{"formula": "VLi4I6F", "sg": "Cm", "xc": "r2SCAN+U+rVV10", "average volume per atom [Å3/atom]": 29.2}
{"formula": "ZnNaN", "sg": "I4/mmm", "xc": "r2SCAN meta-GGA", "average volume per atom [Å3/atom]": 17.0}
{"formula": "Co3ReZr2", "sg": "C2/m", "xc": "r2SCAN meta-GGA", "average volume per atom [Å3/atom]": 14.9}
{"formula": "Sn2InKS6", "sg": "Cm", "xc": "r2SCAN+rVV10", "average volume per atom [Å3/atom]": 27.5}
{"formula": "InNaK2P2", "sg": "Ibam", "xc": "HSE06 hybrid DFT", "average volume per atom [Å3/atom]": 27.5, "measured": "volume 27.34 Å³/atom (diffraction)"}
{"formula": "ilmenite-type TlSbO3", "sg": "R-3", "xc": "r2SCAN+rVV10", "average volume per atom [Å3/atom]": 17.2, "measured": "TlSbO3 (P6322): volume 17.40 Å³/atom (diffraction)"}
{"formula": "PtIrCo6", "sg": "Fm-3m", "xc": "r2SCAN meta-GGA", "average volume per atom [Å3/atom]": 12.1}
{"formula": "RhCoCa3O6", "sg": "C2/c", "xc": "r2SCAN+U", "average volume per atom [Å3/atom]": 11.9}
{"formula": "PbGeTeO6", "sg": "P312", "xc": "HSE06 hybrid DFT", "average volume per atom [Å3/atom]": 13.7}
{"formula": "CuRaBS3", "sg": "C2/m", "xc": "r2SCAN meta-GGA", "average volume per atom [Å3/atom]": 24.0}
{"formula": "TiNI", "sg": "Pmmn", "xc": "DFT (PBE)", "average volume per atom [Å3/atom]": 23.7, "measured": "volume 20.68 Å³/atom (diffraction)"}
{"formula": "LiLaPtAs2", "sg": "P4/nmm", "xc": "r2SCAN meta-GGA", "average volume per atom [Å3/atom]": 20.4}
{"formula": "CuCs2AsSe4", "sg": "Fddd", "xc": "r2SCAN+rVV10", "average volume per atom [Å3/atom]": 32.2}
{"formula": "Zn9Ni8Y2", "sg": "R-3m", "xc": "r2SCAN meta-GGA", "average volume per atom [Å3/atom]": 13.7}
{"formula": "LiF·2H2O", "sg": "I-42d", "xc": "r2SCAN+rVV10", "average volume per atom [Å3/atom]": 8.5}
{"formula": "Y3EuS4", "sg": "Pmmm", "xc": "r2SCAN meta-GGA", "average volume per atom [Å3/atom]": 21.9}